PET-OMAD-S (machine-learned potential) run on MgScGaO4 [R3m], -0.8% biaxial strain in the (0001) plane finished: mean atomic volume = 11.1 A^3/atom
r2SCAN+D3(BJ) run on TaNbSeSTe2 [P3m1, #156] finished: lattice parameter a = 3.533 Å, lattice constant c = 26.65 Å, density = 7.379 g/cm³, avg. NN distance r_NN = 2.620 Å, minimum first-shell coordination distance d_min of S = 2.473 Å, d_max from S to its first coordination shell = 2.477 Å
GGA-PBE run on TaVO5 [Pm] finished: mean atomic volume = 12.9 A^3/atom; vs measured: TaVO5 (Pnma): volume = 16.19 Å³/atom (diffraction)
PET-OMat-S (machine-learned potential) run on intermetallic MnFeNi [I4mm, #107], -1.5% (001) biaxial strain finished: mean atomic volume = 11.1 A^3/atom
r2SCAN+rVV10 run on Ba2TiPbO6 (barium titanium lead oxide) [Amm2, #38], -4.5% strain applied along the [100] axis finished: harmonic average of the effective mass of holes over crystal directions = 0.808 m0, energy relative to the unstrained structure = 18.52 meV atom⁻¹, longitudinal stress in uniaxial tension (+) or compression (−) = -8.823 GPa
LDA run on AlInN2 (aluminum indium nitride) [R-3m, #166], +1.5% strain applied along the [0001] axis finished: mean atomic volume = 10.3 A^3/atom
PW91 run on GeSiO4 [P21/c, #14], +1% strain applied along the [010] axis (remark: doubtful: the differences between the cells may be largely numerical noise or rounding) finished: average electron effective mass = 0.36 m0
PET-OMat-S (machine-learned potential) run on CdHgSeTe [Pmm2, #25], -3% biaxial strain in (001), no Poisson relaxation finished: energy relative to the unstrained structure = 16.65 meV atom⁻¹, mean in-plane normal stress in the tension-positive convention = -2.840 GPa
PBE+U run on MnVAlO4 (manganese vanadium aluminum oxide) [Imma, #74] finished: mean atomic volume = 10.9 A^3/atom
GGA-PBEsol run on HfGeCSi [P3m1, #156] finished: density = 6.833 g/cm³, avg. NN distance r_NN = 2.084 Å, lattice parameter a = 3.773 Å, lattice constant c = 5.742 Å, ⟨d_NN⟩ (Hf site, 3-fold coordination) = 2.180 Å
PET-OMAD-S (machine-learned potential) run on Ta2CN [C2/m, #12] finished: formation energy per atom = -0.93 eV atom⁻¹
PET-OMat-S (machine-learned potential) run on CrTiVN3 (chromium titanium vanadium nitride) [P3m1, #156] finished: elastic stiffness constant C44 = 161.2 GPa, Poisson's ratio from the Hill-averaged bulk and shear moduli = 0.275, longitudinal sound speed in the polycrystalline material = 8.458 km/s, transverse elastic wave velocity in the polycrystal = 4.714 km/s, elastic Debye temperature θ_D = 750.7 K
revTPSS run on zinc blende SiGe, at 3 GPa finished: computed energy band gap = 0.46 eV; vs measured: Si0.5Ge0.5 (alloy, amorphous): optical gap = 1.45 eV (film, hydrogenated a-Si,Ge:H, about 50 at.% Ge, glow discharge, Tauc plot)
GGA-PBEsol run on ThBiSe (thorium bismuth selenide) [P4/nmm, #129] (remark: without LO-TO splitting) finished: highest optical phonon frequency at Γ = 158 cm⁻¹
GGA-PBE run on SbO2Br [P4/mmm, #123] finished: formation energy per atom = -0.72 eV atom⁻¹
PBE0 run on TaNbO5 (tantalum niobium oxide) [Pm, #6] finished: computed energy band gap = 3.88 eV